Crystal; Space group; Case; Functional; Remark; Result; experimental value
CaTl2O4; Cmcm; In substituting for Tl, 1 in 12; TPSSh; -; "calculated largest E_g near the Fermi energy 0.829 eV; calculated E_LUMO − E_HOMO 0.829 eV"; -
tetragonal Zn2Co2Ir2TiHf; P-4m2; -; BEEF-vdW; doubtful: the average over energy may be far from the value at the Fermi level itself, and can even change the other way; DOS near E_F (about ±0.4 eV) 0.409 states/eV per atom; -
tetragonal Ag4RhSc5(101) surface; P4/mmm; thickness t = 6.5 Å; HSE; -; calculated band-gap energy 0.00 eV; -
orthorhombic PdGeS3; Cmc21; nanosheet, 3-layer; rev-vdW-DF2; -; ionization energy 5.61 eV; -
hexagonal Al5Mn(10-10) surface; P-62m; thickness t = 4.0 Å; GGA-PBEsol; doubtful; work function Φ 4.27 eV; -
Sn3AsTe2; -; thin film exposing the (110) face, ~12 Å thick, indexed on the ordered crystal's axes, outermost Sn replaced by Pb; HSE; -; work function Φ 4.34 eV; -
δ-Al3Pd2(10-10) surface; P-3m1; thickness t = 14.6 Å; r²SCAN; -; DOS near E_F (about ±0.2 eV) 0.275 states/eV per atom; -
monoclinic CdMgSSe; Cm; neutral Se vacancy (V_Se) (next to 3 Cd and 1 Mg), 36-atom supercell, referenced to the pure elements; GGA-PBEsol; -; formation energy 2.72 eV; -
tetragonal Au9PdPt2; P4/mmm; -; r2SCAN+D3(BJ)+SOC; -; DOS near E_F (about ±0.4 eV) 0.418 states/eV per atom; -
monoclinic Mo2CaO6; C2/m; -; PET-OMat-S (machine-learned potential); doubtful: it relaxed to a cell whose proportions differ from the given one's by over 8%; "modulus of rigidity (Hill average) 30.60 GPa; polycrystalline Young's modulus (Hill) 76.67 GPa; highest Gamma-point phonon wavenumber of the calculated cell 867.0 1/cm; Voigt-Reuss-Hill Poisson ratio ν_VRH 0.253; longitudinal wave velocity of the polycrystalline aggregate 5.121 km s⁻¹; polycrystalline transverse sound velocity 2.945 km s⁻¹"; -
tetragonal Al2Ag2Ba; P4/nmm; -; r²SCAN; -; DOS near E_F (about ±0.2 eV) 0.628 states/eV per atom; -
monoclinic Hg3BeS4; Cm; neutral Hg vacancy (V_Hg) (site 2 of 3), cell size N_atoms = 32; HSE; doubtful: the run may have ended in a false, metastable or unconverged electronic or spin state; "calculated largest E_g near the Fermi energy 1.297 eV; calculated E_LUMO − E_HOMO 0.000 eV"; -
monoclinic SrTeO3; P21/c; -; HSE; -; "length of lattice vector a 6.839 Å; b 7.246 Å; lattice parameter c 8.701 Å"; a = 6.776, b = 7.219, c = 8.677 Å (293 K, powder X-ray diffraction, on the paper's own axes)
tetragonal Sn2PtFeNb2; I-42d; -; r²SCAN; -; "length of lattice vector a 6.117 Å; lattice parameter c 12.12 Å"; -
InSnGaTe3; Fmm2; -; BEEF-vdW; -; volume per atom 31.7 Å³/atom; -
rhombohedral CoLa2Ba(11-20) surface; R3m; thickness t = 4.1 Å; r²SCAN; -; surface energy 0.46 J/m2; -
monoclinic Al8W3; C2/m; -; HSE03; -; calculated band-gap energy 0.00 eV; -
Hg2GeTe4; I-4; Ag substituting for Hg (site 2 of 2), 1 in 10; GGA-PBEsol; -; substitution energy E_sub 0.48 eV; -
LaCu2GeSi; I4mm; Al substituting for Si, 1 in 5; HSE; -; substitution energy E_sub 0.47 eV; -
rhombohedral RhV3Hf2; R-3m; Zr-on-Hf substitution (Zr_Hf), 1 in every 8 substituted; HSE; doubtful: the average over energy may be far from the value at the Fermi level itself, and can even change the other way; DOS near E_F (about ±0.4 eV) 0.485 states/eV per atom; -
orthorhombic RhTi3(001) surface; Cmcm; thickness t = 17.5 Å; vdW-DF3-opt1; doubtful: it includes the strain energy of another functional's geometry; surface energy 2.25 J/m2; -
Hf2ZrTaS8; P2/m; neutral S vacancy (site 3 of 4), 24-atom cell; rVV10; -; DOS near E_F (about ±0.4 eV) 0.487 states/eV per atom; -
monoclinic Al5InAs6; C2; neutral In vacancy (V_In), cell size N_atoms = 48; HSE; -; "average outward displacement of the defect's nearest neighbors -0.142 Å; largest displacement of a host atom 0.143 Å"; -
CoAl3; P-3m1; -; GGA-PBEsol; -; net spin moment 0.09 μ_B/atom; -
monoclinic Sn2SSe3; Cm; nanosheet, 2-layer; PBEsol+D3; doubtful; conduction band minimum below the vacuum level 5.28 eV; -
orthorhombic MgB4; Pnma; Br-on-B substitution (Br_B) (5-fold site), 1 in every 32 substituted; r²SCAN; -; "calculated largest E_g near the Fermi energy 0.720 eV; calculated E_LUMO − E_HOMO 0.720 eV"; -
monoclinic Hg2Rb4O(010) surface; C2/m; thickness t = 6.3 Å; DFT-LDA; -; DOS near E_F (about ±0.2 eV) 0.608 states/eV per atom; -
monoclinic Sn8AgCuCo4; C2/m; -; MACE-MPA-0 (machine-learned potential); -; "polycrystalline transverse sound velocity 2.123 km s⁻¹; Debye temperature (elastic) 262.7 K"; -
Sc2NiAg; P4/mmm; neutral Ag-on-Sc antisite, 32-atom cell; HSE; -; DOS near E_F (about ±0.4 eV) 0.537 states/eV per atom; -
Ag2TeI6; -; Sb-on-Te substitution (Sb_Te) in a sheet, 1 in every 4 substituted; HSE; -; work function Φ 6.25 eV; -
Na2MgH4Se2O10; P-1; -; HSE; -; "calculated largest E_g near the Fermi energy 5.970 eV; calculated E_LUMO − E_HOMO 5.970 eV"; -
hexagonal Ag4YMg6; P-6m2; Li-on-Mg substitution (Li_Mg) (4-fold site), 1 in every 18 substituted; r²SCAN; -; substitution energy E_sub 0.05 eV; -